| Compound | Symmetry | System | observed | Functional | Remark | Result |
|---|---|---|---|---|---|---|
| HfVO4 | Cmmm | -1.5% biaxial strain in the (001) plane | - | PBEsol | - | mean density of states in a window of roughly ±0.2 eV centred on E_F 0.522 states/eV per atom; DOS spin polarization near E_F 99.98 %; largest on-site spin moment 1.010 μB; average in-plane normal stress (+ tensile, − compressive) -5.407 GPa |
| CaPbHf2O6 | Pmm2 | - | - | SCAN | - | theoretical bandgap energy 3.6 eV |
| Pb2P2O7 | P21/c | +1.5% biaxial strain in the (001) plane | - | PBE | doubtful | directionally averaged hole effective mass (harmonic mean) 1.315 m0 |
| RuCo2Cu | Imm2 | - | - | PBEsol | - | mean density of states in a window of roughly ±0.2 eV centred on E_F 1.287 states/eV per atom; avg. Fermi velocity v_F 2.122 10⁵ m/s; DOS spin polarization near E_F -11.91 %; largest on-site spin moment 1.328 μB |
| ordered GaSe0.75S0.25 | Cm | - | - | r²SCAN+D3(BJ) | - | E_form -0.7 eV per atom |
| Na3AsSe3 | P213 | +1.2% biaxial strain in the (001) plane | - | PET-MAD-S 1.6 (machine-learned potential) | - | energy relative to the unstrained structure 0.769 meV/atom; average in-plane normal stress (+ tensile, − compressive) 0.386 GPa |
| Co2NiAl | P-6m2 | - | - | EAM (force field) | doubtful: it relaxed to a cell whose proportions differ from the given one's by over 8%; without LO-TO splitting | highest-frequency Γ mode without LO–TO splitting 316 cm-1 |
| ordered Ge0.125Si0.875C | Cm | on the lattice of SnSi7C8 | - | GFN1-xTB (tight binding) | - | directionally averaged hole effective mass (harmonic mean) 1.075 m0 |
| HfSiO4 | Ima2 | - | HfSiO4 (hafnon (zircon structure), I41/amd): formation enthalpy = -3.5422 eV/atom (298 K, drop solution calorimetry) | SCAN | doubtful: it includes the strain energy of another functional's geometry | E_form -3.3 eV per atom |
| TaSF2 | P4/mmm | +2% biaxial strain in the (001) plane | - | LDA | doubtful | energy relative to the unstrained structure 14.35 meV/atom |
| 4H-Si | P63/mmc | - | Si (diamond cubic, Fd-3m): highest zone-centre phonon = 520 cm⁻¹ (single crystal, micro-Raman) | GFN1-xTB (tight binding) | without LO-TO splitting | highest-frequency Γ mode without LO–TO splitting 440 cm-1 |
| NbSSe | - | sheet | - | PBEsol | doubtful | vacuum work function 5.7 eV |
| Ge3SeTe2 | C2/m | - | - | LDA | - | theoretical direct gap E_g,dir 0.274 eV |
| Nb5C2N3 | R-3m | +2.4% biaxial strain in the (0001) plane, other dimensions held | - | PBEsol | - | average nearest-neighbor distance ⟨d_NN⟩ 2.221 Å; minimum first-shell distance around C 2.206 Å; longest C bond length in the first coordination shell 2.207 Å |
| alpha-MnTe | P63/mmc | +0.5% uniaxial strain along [1-100] | - | PBEsol | doubtful | mean density of states in a window of roughly ±0.2 eV centred on E_F 0.196 states/eV per atom |
| Ba2ZrPbO6 | P4/mmm | -1.2% biaxial strain in the (001) plane | - | PBEsol | - | ε_zz (z normal to the (001) plane) 0.692 % |
| NbSeTe | P-6m2 | P-6m2 order with 30% unlike pairs | - | LDA | - | theoretical bandgap energy 0.0 eV |
| Ca6MnFe3O12 | C2 | - | - | r²SCAN | - | total magnetic moment per atom 0.0 Bohr magnetons per atom |
| CsCl-type MgAu | - | - | volume = 17.48 Å³/atom (diffraction) | LDA | - | cell volume per atom 17 Å^3/atom |
| MnFe6Co | P4/mmm | P4/mmm order with 100% unlike pairs | - | PBE | - | total magnetic moment per atom 2.0 Bohr magnetons per atom |
| MoSeTe | P3m1 | +0.75% biaxial strain in the (0001) plane | - | rev-vdW-DF2 | - | ε_zz (z normal to the (0001) plane) -0.405 % |
| Ge8S2Se5Te | Pm | -1% uniaxial strain along [100] | - | HSE06@PBE | - | theoretical bandgap energy 1.0 eV |
| ZrSSe | - | sheet, +0.8% biaxial strain in its plane | - | WC | doubtful | ionization potential (IP) 5.8 eV |
| CsNaCoO2 | Cccm | - | - | PBE+U | - | largest on-site spin moment 2.600 μB |